With PET-OMat-S (machine-learned potential), we obtain for rhombohedral Mo₆V (R-3m) a volume of 15 Å³/atom. Calculations on trigonal GaIn₂Sb₃ (P3m1) with SG4 yield a volume of 33 Å³/atom. With BLYP, we obtain for cubic Mo₂MgO₄ (Fd-3m) a volume of 12 Å³/atom. With r2SCAN, we obtain for rhombohedral BiOsBa₂O₆ (R-3) (+0.75% [1-100] uniaxial strain) (remark: not the ground state) a volume of 15 Å³/atom. With BLYP+D4, we obtain for tetragonal GaAuTe₂ (I-42d) a volume of 30 Å³/atom. Calculations on tetragonal RhMnHf₂ (P4/mmm) (-1.6% [110] uniaxial strain) with SevenNet-l3i5 (machine-learned potential) yield a volume of 17 Å³/atom. With PBEsol, we obtain for monoclinic Al₂Li₂SSe₃ (C2) a volume of 22 Å³/atom. Experiment gives unstrained HfO2 (P21/c) a volume of 11.53 Å³/atom (diffraction). With PET-MAD-S 1.6 (machine-learned potential), we obtain for orthorhombic HfO₂ (Pca2₁) (-2% [010] uniaxial strain) a volume of 11 Å³/atom. As measured, C2CuN2S2 (P-1) has a volume of 17.25 Å³/atom (300 K, diffraction). With rVV10, we obtain for monoclinic C₂CuN₂S₂ (P2₁/c) a volume of 18 Å³/atom. With r2SCAN, we obtain for trigonal RuNb₂ (P-3m1) (at 2 GPa) a volume of 16 Å³/atom. Calculations on HfSe2Cl2 (P-1) with LDA yield a volume of 23 Å³/atom. With optB88-vdW, we obtain for tetragonal Cu₄Si (I4/m) a volume of 12 Å³/atom. With SevenNet-l3i5 (machine-learned potential), we obtain for orthorhombic ZrSc₂N₃ (Immm) (-1.5% [010] uniaxial strain) a volume of 12 Å³/atom. Calculations on orthorhombic NiV (Cmmm) with LDA yield a volume of 11 Å³/atom. With TM, we obtain for Sr2AlNbO6 (Fm-3m) a volume of 12 Å³/atom. Calculations on tetragonal PbZr₂HfO₈ (I-42m) with r2SCAN yield a volume of 12 Å³/atom.